{"formula": "CoAl3", "sg": "P4/mmm", "case": "+1.6% isotropic strain within the (001) plane", "xc": "MEAM (force field)", "atomic volume [Å³ per atom]": 14.3}
{"formula": "marcasite-type ruthenium diarsenide", "xc": "PBEsol", "atomic volume [Å³ per atom]": 16.6, "observed": "volume = 16.61 Å³/atom (diffraction)"}
{"formula": "SnZn3O4", "sg": "Imm2", "xc": "PBEsol", "atomic volume [Å³ per atom]": 13.2}
{"formula": "HfZr2N3", "sg": "P6_3/mmc", "xc": "PET-OMat-S (machine-learned potential)", "atomic volume [Å³ per atom]": 12.0}
{"formula": "GaInAl2O6", "sg": "P-3m1", "xc": "PBEsol", "atomic volume [Å³ per atom]": 10.3}
{"formula": "InCu7O4", "sg": "C2/m", "case": "+0.75% isotropic strain within the (001) plane", "xc": "MACE-MPA-0 (machine-learned potential)", "atomic volume [Å³ per atom]": 14.5}
{"formula": "4H-SiC", "sg": "P63mc", "case": "started as P63mc", "xc": "EDIP (force field)", "atomic volume [Å³ per atom]": 10.4, "observed": "SiC (27-layer polytype, R3m): volume = 10.34 Å³/atom (diffraction)"}
{"formula": "AlVAs2I2", "sg": "Amm2", "xc": "PBE+D3(BJ)", "atomic volume [Å³ per atom]": 25.1}
{"formula": "Sc3Co2Si3", "sg": "Cmcm", "xc": "PBEsol", "atomic volume [Å³ per atom]": 15.2}
{"formula": "stannic selenide (SnSe2)", "sg": "P4_2/mnm", "xc": "PBEsol", "atomic volume [Å³ per atom]": 27.4, "observed": "SnSe2 (P-3m1): volume = 25.73 Å³/atom (diffraction)"}
{"formula": "BiSb3Te6", "sg": "R3m", "xc": "PBE+D3(BJ)", "atomic volume [Å³ per atom]": 32.0}
{"formula": "ScInGa2O6", "sg": "R3", "xc": "SevenNet-0+D3(BJ) (machine-learned potential)", "atomic volume [Å³ per atom]": 11.1}
{"formula": "Ru4GeSi3", "sg": "R3", "case": "+2.4% biaxial strain in the (11-20) plane", "xc": "PBEsol", "atomic volume [Å³ per atom]": 13.6}
{"formula": "ordered Cd0.2Zn0.8Se", "sg": "I-4m2", "case": "-1.2% isotropic strain within the (001) plane", "xc": "LDA", "atomic volume [Å³ per atom]": 22.7}
{"formula": "WSeS", "sg": "P-3m1", "xc": "r²SCAN+D3(BJ)", "atomic volume [Å³ per atom]": 19.2}
{"formula": "YbSi", "sg": "Cmcm", "case": "+2% isotropic strain within the (100) plane", "xc": "r²SCAN", "atomic volume [Å³ per atom]": 23.5}